SrMnBi2 [I-4m2], at 1.5 GPa by PET-OMat-S (machine-learned potential) → V/N 28.9 Å3/atom; vs experiment: SrMnBi2 (I4/mmm) at ambient pressure: volume 30.32 Å³/atom (diffraction)
Rb2SrF2I2 [I4/mmm], on the lattice of Rb2CaF2I2 by r²SCAN → θD from elastic constants 208.6 K
Ti2Nb3Ru5 [P4/mmm], at 5 GPa by r²SCAN → density of electronic states g(E) within roughly 0.2 eV on either side of the Fermi level 0.856 states/eV per atom
CsMnBr3 [Pm-3m] by HSE → formation energy per atom -1.63 eV/atom
Ge3As2Sb [C2/m], +1.5% isotropic strain within the (001) plane by rev-vdW-DF2 → E_strain 3.245 meV atom⁻¹, direction-averaged in-plane stress σip (positive for tension) 1.411 GPa
Ba3Ag3AuIn2 [Cm], +0.5% isotropic strain within the (100) plane by GGA-PBEsol → V/N 28.8 Å3/atom
BaSrIn4O8 [Pm], at 12 GPa by GGA-PBEsol → V/N 13.9 Å3/atom
RbI [R3m] by HSE → theoretical energy band gap 4.66 eV; vs experiment: RbI (rocksalt, Fm-3m): band gap 6.1 eV